PBEsol run on RuCo (Cmmm) finished: volume = 12.3 Å³/atom
PBE run on ferrite (Fe) finished: volume = 11.4 Å³/atom; vs measured: volume = 11.77 Å³/atom (300 K, diffraction)
PBEsol run on GaAl5Sb6 (Pm) finished: volume = 29.2 Å³/atom
PET-MAD-S 1.6 (machine-learned potential) run on CsW2N6 (Fd-3m) finished: volume = 17.7 Å³/atom
PBE run on LaScSi2O7 (C2), -1% biaxial strain parallel to (001) finished: volume = 13.0 Å³/atom
PBE+U run on FeCo2WO6 (P1) finished: volume = 11.0 Å³/atom
PBE run on H2TaNbO6 (C2/c) finished: volume = 13.0 Å³/atom
PET-OMat-S (machine-learned potential) run on MnCoNi2 (Pmmm) finished: volume = 11.4 Å³/atom